According to DFT (r2SCAN), the (001) surface of Fr$_5$HF$_4$ (space group I4/m) (d$_{slab}$ = 9.2 Å) has a theoretical band gap E$_g$ of 2.9 eV. According to evGW0@r2SCAN, silicon(II) sulfide (space group Imma) has a theoretical band gap E$_g$ of 1.2 eV. At the DFT (PBEsol) level, the (001) surface of Pd$_2$NiTe$_4$ (space group C2/m) (d$_{slab}$ = 11.6 Å) shows a theoretical band gap E$_g$ of 0.0 eV. According to PBE0@PBE, the (001) surface of GeSiO$_4$ (space group P-42$_1$m) (d$_{slab}$ = 16.8 Å) has a theoretical band gap E$_g$ of 3.7 eV. At the r2SCAN+SOC level, WRu$_{12}$ (space group Im-3) shows a theoretical band gap E$_g$ of 0.0 eV. According to hybrid DFT (HSE06), NbW5Mo4 (space group P4/mmm) has a theoretical band gap E$_g$ of 0.0 eV. At the hybrid DFT (HSE06) level, the (11-20) surface of KLuO2 (space group R-3m) (6.7 Å film) shows a theoretical band gap E$_g$ of 3.4 eV. At the HSEsol level, Ni3Pt5Si4 (space group I-42m) shows a theoretical band gap E$_g$ of 0.0 eV. At the hybrid DFT (HSE06) level, the (110) surface of YSc$_2$In$_2$N$_5$ (space group I4/mmm) (d$_{slab}$ = 4.6 Å) shows a theoretical band gap E$_g$ of 1.0 eV. According to sX-LDA, the (001) surface of CsInBr$_3$ (space group P-1) (d$_{slab}$ = 8.7 Å) has a theoretical band gap E$_g$ of 3.4 eV. At the r2SCAN+D3(BJ)+SOC level, the (001) surface of cubic calcium zirconium hexafluoride (d$_{slab}$ = 12.8 Å) shows a theoretical band gap E$_g$ of 7.3 eV. As measured, SnSe2 (P-3m1) has a band gap of 1.0 eV (n-type). At the HSE06+D3 level, stannic selenide (space group R-3m) shows a theoretical band gap E$_g$ of 1.2 eV. According to PBEsol+DMFT, Ti2FeAl3 (space group P63/mmc) has a theoretical band gap E$_g$ of 0.0 eV. According to hybrid DFT (HSE06), the (11-20) surface of TiTa6Nb2 (space group P-3m1) (4.6 Å film) has a theoretical band gap E$_g$ of 0.0 eV. Experiment gives bulk In3PAs2 (alloy, F-43m) a band gap of 0.7 eV (0 K, transmission edge and photoluminescence). According to HISS, the (10-10) surface of In$_3$PAs$_2$ (space group P-3m1) (d$_{slab}$ = 3.4 Å) has a theoretical band gap E$_g$ of 0.0 eV. According to hybrid DFT (HSE06), ScMo2Al2In2 (space group Imm2) has a theoretical band gap E$_g$ of 0.0 eV. According to BEEF-vdW, the (110) surface of Mn$_2$CoAl (space group P4mm) (d$_{slab}$ = 6.0 Å) has a theoretical band gap E$_g$ of 0.0 eV. According to DFT-LDA, the (010) surface of Zr2NiS4 (space group Cm) (9.1 Å film) has a theoretical band gap E$_g$ of 0.2 eV. At the r2SCAN+SOC level, the (010) surface of Nb8Ir (space group Fmmm) (9.7 Å film) shows a theoretical band gap E$_g$ of 0.0 eV. At the hybrid DFT (HSE06) level, the (11-20) surface of yttrium selenide fluoride (space group P6$_3$/mmc) (d$_{slab}$ = 3.9 Å) shows a theoretical band gap E$_g$ of 2.4 eV. According to hybrid DFT (HSE06), SrMgSi (space group Pnma) has a theoretical band gap E$_g$ of 0.4 eV. According to hybrid DFT (HSE06), IrCu$_3$Al$_6$ (space group P3m1) has a theoretical band gap E$_g$ of 0.0 eV. According to hybrid DFT (HSE06), a (110) thin film of AgCu$_3$ (thickness ≈ 8 Å, indexed as {100} in the underlying cubic cell, In substituted for the outermost Ag) has a theoretical band gap E$_g$ of 0.0 eV. At the HSE12s level, the (100) surface of Mg2AgAlS4 (space group I-42m) (8.5 Å film) shows a theoretical band gap E$_g$ of 2.5 eV.